* monoclinic K₂Sb₄S₇ (C2/c): r²SCAN+rVV10 density 3.75 g/cm³, energy above competing phases -5 meV/atom, cohesive energy 3.33 eV/atom
* hexagonal Th₂NiP₂ (10-14) (P6₃/mmc), no spin: DFT-r2SCAN work function 3.1 eV
* monoclinic Cu₂SiS₃ (Cc): DD-r²SCANH with spin-orbit coupling computed band gap 2.4 eV; vs expt.: band gap = 2.56 eV (powder)
* triclinic Pd₁₃Ge₂ (P-1): DFT-r2SCAN formation energy -0.2 eV per atom
* monoclinic Li₂TlBr₅ (010) (Cm): r²SCAN+rVV10 (remark: perhaps lowered by a distortion) surface energy 0.2 J/m²
* orthorhombic Y₅Fe₂Te₂ (Cmcm): r²SCAN+rVV10 volume 25 Å³ per atom; vs expt.: volume = 25.20 Å³/atom (diffraction)
* rhombohedral La₆TeO₁₂ (0001) (R-3): G₀W₀@r²SCAN, with the vacuum from r²SCAN electron affinity by G0W0 1.80 eV, ionisation energy by G0W0 at the most stable face 6.98 eV
* rhombohedral LiHf₄Se₈ (R-3m): r²SCAN+rVV10 magnetic moment 0.0 μB per atom
* KZn4As2P (R-3m): r²SCAN+rVV10 formation energy -0.4 eV per atom
* orthorhombic La₃PtSi₃ (Imm2): r²SCAN+rVV10 shear modulus 34 GPa, Young's modulus 89 GPa
* monoclinic SnNbO₄ (Cm): G0W0 with spin-orbit coupling computed band gap 2.4 eV
* hexagonal CdS (P6₂22): DFT-r2SCAN magnetic moment 0.0 μB per atom
* rhombohedral Zr₈C₄N₃ (R-3m): DFT-r2SCAN density 6.73 g/cm³, energy above competing phases 20 meV/atom, cohesive energy 7.41 eV/atom, states at Fermi level 0.25 per eV per atom
* orthorhombic Zr₃B₄ (001) (Immm): DFT-r2SCAN (remark: on (001), nearest to Zr) barrier to splitting gaseous H2 in r2SCAN 0.03 eV
* Hg2TeCl3 (P21/c): r²SCAN+D4 volume 28 Å³ per atom
* cubic Cd₃ZnS₄ (P-43m): DFT-HSE06 computed least direct gap 2.31 eV, density 4.59 g/cm³, energy above competing phases 13 meV/atom
* ε-Cu₃Sn (Pmmn): DFT-PBEsol bulk modulus 129 GPa; vs expt.: bulk modulus = 113.8 GPa (ultrasonic pulse-echo)
* Sr9Sn3O2 (P-3m1): DFT-r2SCAN surface energy of the lowest termination of the easiest face 0.56 J/m²
* rhombohedral Sr₆HoSc(BO₃)₆ (R-3): DFT-r2SCAN density 4.51 g/cm³, energy above competing phases -8 meV/atom
* trigonal LaGeSbO₆ (P312): DFT-HSE06 computed least direct gap 5.72 eV
* hexagonal Ca₅Sb₃ (P6₃/mcm): DFT-r2SCAN density 3.79 g/cm³, energy above competing phases 12 meV/atom, cohesive energy 3.44 eV/atom, states at Fermi level 0.10 per eV per atom
* triclinic LiSrAl₃N₄ (P-1): DFT-r2SCAN formation energy -1.4 eV per atom
* ZrVP (Pnma): DFT-PBEsol formation energy -1.2 eV per atom
* Nb5S2 (I4/mmm), (001) surface: the study of adsorption in HSE06+D4 (starting from r²SCAN's structures) adsorption energy of H by HSE06+D4 0.31 eV
* chalcopyrite MgSiAs₂, gap: HSE06, wavelength: 589, thickness: 500: r²SCAN with independent particles and HSE06's gap spread of the onset of absorption between polarisations 0.23 eV, absorption coefficient at 589 nm 0.01 per μm, limiting solar efficiency of a film 500 nm thick 7.5 %, electronic permittivity by independent particles 8.60
* monoclinic K₂ThTe₃ (021) (C2/m): DFT-r2SCAN surface energy 0.3 J/m²
* cubic Sr₄MnTi₃O₁₂ (Im-3m): DFT-r2SCAN magnetic moment 0.0 μB per atom
* orthorhombic WCoB (112) (Pnma), slab: large: RPBE adsorption energy of N by RPBE -1.33 eV
* Zn5Te4Se (P3m1): DFT-HSE06 computed band gap 1.5 eV
* orthorhombic Ag₂GeS₃ (Cmc2₁): DFT-HSE06 formation energy -0.3 eV per atom; vs expt.: formation enthalpy = -198 kJ/mol (298 K, EMF)
* Y5SnSe4 (I4/m): r²SCAN+rVV10 volume 25 Å³ per atom
* rhombohedral Sr₂Zr₇O₁₆ (R-3): r²SCAN0 formation energy -3.8 eV per atom